hybrid DFT (HSE06) gives HgCuSe$_2$ (P3m1) a formation energy per atom of -0.13 eV per atom.
DFT (r2SCAN) gives YIrZn (Cmcm) an average volume per atom of 18.8 Å3/atom.
r2SCAN-L predicts that YNi$_3$Si$_2$ (Cmmm) (remark: doubtful: it includes the strain energy of another functional's geometry) has a formation energy per atom of -0.64 eV per atom.
DFT (r2SCAN) predicts that WFeCoSi (F$\bar{4}$3m) (same cell size and shape as NbFeCoSi) has a theoretical E$_g$ of 0.00 eV.
B3PW91 gives α-PbO (P4/nmm) a theoretical E$_g$ of 2.32 eV. When PbO (P4/nmm) is measured, the band gap is 1.9 eV (tetragonal alpha-PbO, optical measurement).
DFT (LDA) gives MgCdSeS (I41md) a bulk modulus B$_0$ of 81 GPa.
r2SCAN+SOC gives FeCo$_2$AlC (P4/mmm) a mean density of states in a window of roughly ±0.2 eV centred on E$_F$ of 0.446 states/eV per atom, a maximum atom-resolved spin moment of 2.186 Bohr magnetons and a largest absolute orbital contribution to an atom's magnetic moment of 0.055 Bohr magnetons.
DFT (PBEsol) predicts that HfTa$_2$NbC$_4$ (Pmm2) (same cell size and shape as HfTa$_2$VC$_4$) has an intrinsic resistivity at 300 K of 16.2 μΩ·cm.